First-principles data

At the DFT (LDA) level, silicon in Ia-3 (remark: doubtful) shows an elastic Debye temperature of 639.4 K. Experiment gives it a Debye temperature of 517 K (polycrystal, calorimetric, low-temperature heat capacity).
At the GLLB-SC level, HfSnS₂Se₂ in C2 shows a mean electron effective mass of 0.59 m_e.
According to DFT (PBE), Ni3Cu3Sn2 in Pm (+3% biaxial strain in the (001) plane, other dimensions held) has a density of states within about 0.2 eV of the Fermi level of 0.570 states/eV per atom, an energy relative to the unstrained cell of 20.78 meV/atom and a mean in-plane stress, positive in tension of 7.709 GPa.
According to MACE-MPA-0+D3(BJ) (machine-learned potential), MoSSe in P-6m2 (-2.4% (0001) biaxial strain) has a volume of 18.3 Å³/atom.
At the MACE-MPA-0 (machine-learned potential) level, CuNi2TeO6 in R3 shows a shear modulus (Hill average) of 34.45 GPa, a Young's modulus (Hill average) of 96.71 GPa, an elastic constant C11 of 256.6 GPa, an elastic constant C12 of 144.3 GPa, an elastic constant C13 of 110.0 GPa and an elastic constant C33 of 265.0 GPa.
According to rVV10, 2H-tungsten disulphide (+1.5% (0001) biaxial strain) has a lattice constant a of 3.262 Å, a lattice constant c of 12.40 Å, a density of 7.208 g/cm³, a mean distance to the nearest neighbour of 2.451 Å, a shortest distance from W to its first shell of neighbours of 2.451 Å and a longest distance from W to its first shell of neighbours of 2.451 Å. Experiment gives unstrained WS2 (2H, P63/mmc) a = 3.16 Å. Experiment gives unstrained WS2 (P63/mmc) a density of 7.6 g/cm³.
According to DFT (PBE), ordered In₁.₅Ga₀.₅O₃ in R3 has a mean electron effective mass of 0.15 m_e.
At the DFT (PBEsol) level, HfZrN2 in P-3m1 shows a volume of 12.1 Å³/atom.